Lu3CuO6 [P-1] was studied in PBEsol, where its mean atomic volume equals 12.0 Å3/atom.
Measurements on unstrained MoPt2 (Immm) find a volume of 15.06 Å³/atom (diffraction). MoPt2 [Immm] (-1% uniaxial strain along [010]) was studied in PET-OMAD-S (machine-learned potential), where its mean atomic volume equals 14.8 Å3/atom.
Within r2SCAN, In2Ga2P3Sb [Amm2] is found to have a mean atomic volume of 25.0 Å3/atom.
Within LDA, TeCl3 [Cm] (at 6 GPa) is found to have a mean atomic volume of 22.4 Å3/atom.